When Ge3Si6C (space group R3m) is calculated with BEEF-vdW, the density of states N(E) averaged over approximately EF ± 0.2 eV is 0.051 states/eV per atom.
We ran revTPSS on CsRbK4Te2H2 (space group I4/mmm) and found that its electron effective mass m* is 0.46 m0.
When Ga5Al2SbAs6 (space group R3m) is calculated with PBEsol, the B0 is 66 GPa.
We ran MACE-MPA-0 (machine-learned potential) on SrAg2Se2 (space group P-3m1) and found that its min. optical phonon freq. at Γ (imag. as negative) is 49.70 cm-1.
When CsRbGeCl4 (space group I4mm) is calculated with HSE06, the atomic volume is 33.6 A^3/atom.
When Sn2PbSi (space group P3m1) is calculated with HSE03, the density of states N(E) averaged over approximately EF ± 0.2 eV is 0.138 states/eV per atom.
We ran r2SCAN+rVV10 on SnPbCl2I2 (space group P-1) and found that its calculated band gap is 2.57 eV.
We ran r2SCAN+D3(BJ) on 3R-tantalum disulfide (space group R3m) (-1% biaxial strain in the (0001) plane) (remark: without LO-TO splitting) and found that its maximum zone-center phonon frequency (no LO-TO splitting) is 410 cm-1. Experimentally, unstrained TaS2 (2H, P63/mmc) has a highest zone-centre phonon of 404 cm⁻¹ (single crystal, 300 K, Raman spectroscopy).
We ran r2SCAN+D4 on gallium selenide (space group Pnnm) and found that its atomic volume is 25.8 A^3/atom. As measured, GaSe (P63/mmc) has a volume of 24.13 Å³/atom (diffraction).
We ran HSE06 on rock salt indium arsenide (-1.5% uniaxial strain along [110]) and found that its min. optical phonon freq. at Γ (imag. as negative) is 105.9 cm-1.
When CoIr3Sb4Te4 (space group R3) (+2.4% biaxial strain in the (0001) plane) is calculated with HSE06, the min. optical phonon freq. at Γ (imag. as negative) is 91.73 cm-1.
When Hf3SiO8 (space group P-43m) is calculated with DD-RSH-CAM, the calculated minimum direct band gap is 7.197 eV.